{"compound": "rock-salt HfC", "space_group": "Fm-3m", "method": "r2SCAN", "V/N [Å3/atom]": 12}
{"compound": "cubic perovskite YAlO3", "experiment": "YAlO3 (Pnma): bulk modulus 192 GPa (isothermal equation of state from diffraction to 8.8 GPa)", "method": "MACE-MPA-0+D3(BJ) (machine-learned potential)", "incompressibility [GPa]": 203}